DFT results

Sr5Cr5O14 (R-3m) was studied in DFT-r2SCAN, where its atomic volume equals 12.5 Å³ per atom. Zr$_{2}$Co$_{2}$Zn (Immm) was studied in r²SCAN+rVV10, where its maximum local magnetic moment equals 0.91 μ_B, its net magnetization equals 0.00 T, its modulus of the electron spin polarization P(E$_{F}$) equals 0.00 % and its FM stabilisation energy against the most favourable competing order equals -6 meV per magnetic atom. When TiB2 (P6/mmm) is measured, the shear modulus is 263 GPa and the Young's modulus is 550 GPa (C32). Within DFT-r2SCAN, AlB2-type titanium diboride is found to have a shear modulus of elasticity of 266 GPa and a Young modulus of 596 GPa. Within Boltzmann equation in r²SCAN, with Ga's mass set to 209, ordered Ga$_{0.5}$Al$_{0.5}$N (P3m1) (temperature: 300, mass of: Ga, mass: 209.0) is found to have an average lattice thermal conductivity at 300 K (BTE, r2SCAN) with the atomic mass of one element changed of 131.01 W m-1 K-1, a r2SCAN Boltzmann-transport lattice thermal conductivity κ$_{l}$ along the best-conducting direction at 300 K after mass substitution on one element of 152.15 W m-1 K-1, a minimum over directions of the lattice thermal conductivity κ$_{l}$ at 300 K from r2SCAN Boltzmann transport with mass substitution on one element of 88.74 W m-1 K-1, a lattice thermal conductivity anisotropy κ$_{max}$/κ$_{min}$ at 300 K with one element's mass changed (BTE, r2SCAN) of 1.71, a κ$_{lat}$ (avg., isotopically pure, 300 K, r2SCAN-BTE, mass of one element modified) of 152.47 W m-1 K-1 and a mean relative phonon linewidth at 300 K (BTE, r2SCAN, one element's mass changed) of 0.30 %. Within ensemble Monte Carlo (on r²SCAN's valleys corrected by HSE06), silver aluminium telluride (I$\bar{4}$2d) is found to have a relative decrease in electron velocity between the peak-velocity field and twice that field of 34 %, an electron peak velocity v$_{peak}$ of 1.58 10⁷ cm/s, an electric field to reach 90% of the maximum electron drift velocity of 12 kV/cm, a longitudinal electron mobility (∥ E, Monte Carlo) of 1500 cm²/Vs, an electric field at peak electron drift velocity of 16 kV/cm and an average carrier energy for electrons under a 100 kV/cm applied field of 0.555 eV. Zr$_{4}$AlGe(2 0 1) surface (I422) was studied in DFT-r2SCAN, where its surface energy equals 2.04 J/m2. NbNiAs$_{2}$ (Pnma) was studied in anisotropic Eliashberg theory in r²SCAN, where its anisotropic Migdal–Eliashberg critical temperature T$_{c}$ (r²SCAN, SOC-corrected where applicable) equals 0.0 K. Within DFT-r2SCAN, KAgZrTe$_{3}$ (Cmcm) is found to have a magnetic moment of 0.00 μ_B/atom. NdGaC (C2/m) was studied in isotropic Eliashberg theory in r²SCAN, where its T$_{c}$ (isotropic Migdal–Eliashberg) equals 0.0 K. Within anisotropic Eliashberg theory in r²SCAN, Ti$_{3}$InO (Cmcm) is found to have an anisotropic Migdal–Eliashberg critical temperature T$_{c}$ (r²SCAN, SOC-corrected where applicable) of 0.0 K. BaLaCuTe$_{3}$ (Cmcm) was studied in DFT-r2SCAN, where its magnetic moment equals 0.00 μ_B/atom. As measured, Ba(Ni0.5W0.5)O3 (alloy, Fm-3m) has a static permittivity of 18.1 (ceramic, at 8.22 GHz). double perovskite barium nickel tungstate was studied in DFT-HSE06, where its static ε$_{r}$ equals 20.7. Mn$_{2}$Ga$_{3}$ (P$\bar{3}$m1) was studied in DFT-r2SCAN (remark: the magnetic order is undecided), where its magnetic moment equals 1.32 μ_B/atom. Within DFT-r2SCAN, pyrochlore calcium pyrotantalate is found to have a density of 6.48 g/cc, a formation energy ΔE$_{cp}$ relative to the most competing phases of 15 meV/atom and an energy of cohesion of 6.95 eV atom⁻¹. Within DD-RSH-CAM with spin-orbit coupling, chalcopyrite BeGeAs$_{2}$ is found to have a theoretical band gap of 1.17 eV. Within r²SCAN+rVV10, LaZn$_{2}$PN$_{4}$(0 0 1) surface (I$\bar{4}$2m) is found to have a surface energy of 1.95 J/m2. BiSc$_{3}$S$_{6}$ (P2$_{1}$/m) was studied in DFT-HSE06, where its theoretical band gap equals 2.41 eV. Within DFT-r2SCAN, CaAs$_{2}$O$_{6}$ (P$\bar{3}$1m) is found to have a density of 4.59 g/cc, a formation energy ΔE$_{cp}$ relative to the most competing phases of -73 meV/atom and an energy of cohesion of 4.70 eV atom⁻¹. Within derived from AMSET without the carriers' screening of phonons (r²SCAN's bands fitted to HSE06's, with spin-orbit coupling), and from the phonons' Boltzmann equation (r²SCAN), ZnIn$_{2}$SnP$_{4}$ (I$\bar{4}$2m) is found to have a ZT_max (p-type, T = 600 K, κ$_{ph}$ scaled from 300 K) of 0.141. DyAgHg (P6$_{3}$/mmc) was studied in DFT-r2SCAN, where its shear modulus of elasticity equals 23 GPa and its Young modulus equals 63 GPa. Sr2SiS4 (P21/m) was studied in DFT-r2SCAN, where its absorption length at 30.4 nm (TDDFT) equals 62.8 nm, its absorption length at 58.4 nm (TDDFT) equals 15.9 nm, its R(30.4 nm) from TDDFT equals 0.59 %, its R(58.4 nm) from TDDFT equals 3.6 % and its ratio of the absorption depth at 30.4 nm to that at 58.4 nm equals 3.9. WNi$_{6}$Al (P4/mmm) was studied in r²SCAN, Reuss's bound at 300 K, where its r2SCAN Reuss-averaged bulk modulus at 300 K equals 217.3 GPa. Zr$_{3}$Ru$_{4}$In (Im$\bar{3}$m) (spin-orbit: if heavy) was studied in isotropic Eliashberg theory in r²SCAN, where its isotropic Eliashberg T$_{c}$ (r2SCAN, SOC-corrected where applicable) equals 0.0 K. Experiment gives LiBr (Fm-3m) an optical gap of 7.2 eV (lowest absorption peak). wurtzite lithium bromide was studied in DFT-HSE06, where its theoretical lowest direct bandgap equals 6.21 eV.